Calculated properties

Gd3YO6 [R-3] / an estimate of Ce³⁺'s light (r²SCAN+U ΔSCF and a learned potential's force constants, scaled to measurement) / estimated Ce³⁺ 5d–4f photoluminescence (PL) energy 2.86 eV
tetragonal Br4K2Mg [I4/mmm, No. 139] / DD-r²SCANH with spin-orbit coupling / Eg^dir − Eg (DD-r2SCANH) 0.19 eV
Be2Ge2As3P [C2], (210) surface / r2SCAN / surface formation energy 1.02 J m-2
cubic AlBaO6SrTa [F-43m, No. 216] / HSE06 / atomic volume 12.2 Å3/atom
orthorhombic AgNb2Se4 [Cmcm, No. 63] / r2SCAN / atomic volume 23.0 Å3/atom
(001)-oriented tetragonal CaCs2H4 surface [I4/mmm, No. 139] / r²SCAN+rVV10 / surface formation energy 0.17 J m-2
(101)-oriented orthorhombic MgNi2O4 surface [Imma, No. 74], on: anion / r²SCAN+U / E_ads(H) on an anion -2.12 eV
hexagonal WN (tungsten mononitride) [P6_3/mmc, No. 194], (20-21)-oriented surface / r2SCAN / surface formation energy 1.52 J m-2
tetragonal RbSbSr [P4/nmm, No. 129] / HSE06 / calculated band gap 1.85 eV
tetragonal HgMgN4Si2 [I-4, No. 82] / r2SCAN / electronic part of the relative permittivity at the r²SCAN level 5.38
monoclinic GeNb5S6SeW [Pm, No. 6] / r2SCAN / mass density 5.86 g cm⁻³ / E_hull (compound itself excluded from the hull) 120 meV/atom / atomization energy per atom 5.58 eV atom⁻¹ / total density of states (TDOS) at EF 0.30 per eV per atom
Mo2Ga3 [P4/mbm] / r2SCAN / atomic volume 15.1 Å3/atom
Ba3Ca3IrGa2 [P-62m], (10-10) surface / r2SCAN / surface formation energy 0.49 J m-2
tetragonal FeNi2 [I4/mmm, No. 139] / r2SCAN / bulk modulus B 204 GPa
La6Zn2O6Te2Se3 [Imm2] / r2SCAN / calculated minimum direct energy gap 1.92 eV
tetragonal As2CuSb [I-42d, No. 122] / r²SCAN+rVV10 / atomic volume 23.9 Å3/atom